C4H8N2O5 (P21/c): theory against experiment

Volume: calculated: r2SCAN+rVV10 8.44 Å³/atom | measured: 9.17 Å³/atom (215 K, diffraction)